Computed values

According to BEEF-vdW, BaMnCO3F2 (P63/m) has a largest spin moment on one atom of 4.523 μB.
At the r2SCAN level, a two-dimensional crystal of VPt₄S₃Se₇ (Cm, monoclinic) (layer count 1) shows a largest spin moment on one atom of 1.341 μB.
According to r2SCAN+D3(BJ)-ATM, NbVI₆ (P3̄1m, trigonal) has a largest spin moment on one atom of 2.579 μB.
At the mBEEF level, Sr3IrO6 (R-3) (remark: not the ground state) shows a largest spin moment on one atom of 1.600 μB.
According to PBE0, a neutral N vacancy in RbC2N2I3 (Pmmn) (32-atom cell) (remark: doubtful: differences from other cells or methods may come from unequal k-meshes, smearings or other settings) has a largest spin moment on one atom of 0.621 μB.
According to TASK, Si-site Re in SiO₂ (P6₃22, hexagonal) (doped with 8.33% rhenium) (remark: doubtful: differences from other cells or methods may come from unequal k-meshes, smearings or other settings) has a largest spin moment on one atom of 0.856 μB.
According to PBEsol, Cr substituting for Ga in α-AgGaO2 (R-3m) (25% Cr) (remark: doubtful: two programs disagree under PBEsol) has a largest spin moment on one atom of 2.354 μB.
In the lab, VOCl (Pmmn) shows an ordered moment of 1.48 μB (orthorhombic, for V, 4 K). According to r2SCAN+rVV10, VOCl (Pmmn, orthorhombic) has a largest spin moment on one atom of 1.861 μB.
According to LDA+U, VOBr₂ (Immm, orthorhombic) has a largest spin moment on one atom of 1.136 μB.
According to HSE06, K2MoOF5 (I4mm) has a largest spin moment on one atom of 0.905 μB.
In the lab, UPt2Si2 (P4/nmm) shows an ordered moment of 1.67 μB (for U). At the BEEF-vdW level, UPt₂Si₂ (Fmmm, orthorhombic) shows a largest spin moment on one atom of 2.262 μB.
According to r2SCAN, PbFe₂HfO₆ (Pmn2₁, orthorhombic) (remark: not the ground state) has a largest spin moment on one atom of 4.046 μB.
According to PBEsol, BaPbFeNbO6 (F-43m) has a largest spin moment on one atom of 3.917 μB and an energy of mixing from Ba2FeNbO6 and Pb2FeNbO6 in the Fm-3m structure of 0.349 meV/atom.
Experimentally, U2AsN2 (P-3m1) has an ordered moment of 1.6 μB (for U, at 4 K, by neutron diffraction). According to HSE06, U₂AsN₂ (P3̄m1, trigonal) has a largest spin moment on one atom of 1.276 μB.
At the LDA level, Na₂PbMnBr₆ (R3, rhombohedral) shows a largest spin moment on one atom of 4.761 μB.
At the r2SCAN level, a neutral Zr-on-Na antisite in Na2ZrF6 (P-31m) (27-atom cell) (remark: doubtful) shows a largest spin moment on one atom of 0.810 μB.